DFT results

Task: estimate the CHGNet 0.3.0 (machine-learned potential) result for Heusler TiFe2Sn (space group Fm-3m) (-0.5% biaxial strain in the (001) plane).
Answer: atomic volume 13.8 Å^3/atom
Experiment gives unstrained TiFe2Sn (Fm-3m) a volume of 13.96 Å³/atom (diffraction).